With HSE06, we obtain for Co3Fe2Mn [#123] (+1.2% equibiaxial strain in (110)) a volume of 12.2 Å^3/atom.
With SevenNet-0 (machine-learned potential), we obtain for KSeO2H [P21/m] a volume of 18.1 Å^3/atom.
Calculations on rock-salt MgTe with r2SCAN yield a volume of 26.3 Å^3/atom. When MgTe (P63mc) is measured, the volume is 33.00 Å³/atom (diffraction).
Calculations on SnNi5 [#65] with HSE06 yield a volume of 11.8 Å^3/atom.
Calculations on cubic Laves phase Co2Yb with SevenNet-0 (machine-learned potential) yield a volume of 15.0 Å^3/atom. In the lab, it shows a volume of 15.04 Å³/atom (diffraction).
With PBEsol, we obtain for Zn4MgAg [#174] a volume of 15.2 Å^3/atom.
Calculations on W2MoN3 [#155] with TPSS yield a volume of 10.2 Å^3/atom.
With LDA, we obtain for SnO [#29] a volume of 18.0 Å^3/atom. As measured, SnO (P4/nmm) has a volume of 17.46 Å³/atom (diffraction).
Calculations on vacancy-ordered layered perovskite Bi2Cs3Br9 (+3% equibiaxial strain in (0001)) with HSE06 yield a volume of 42.8 Å^3/atom. In the lab, unstrained Bi2Cs3Br9 (P-3m1) shows a volume of 38.79 Å³/atom (diffraction).
With r2SCAN, we obtain for Zn3HfAg2 [#123] a volume of 16.2 Å^3/atom.
With PET-OMAD-S (machine-learned potential), we obtain for LiGeP [#160] a volume of 18.0 Å^3/atom.
Calculations on MnPb2O3 [#71] with r2SCAN (remark: not the ground state) yield a volume of 15.5 Å^3/atom.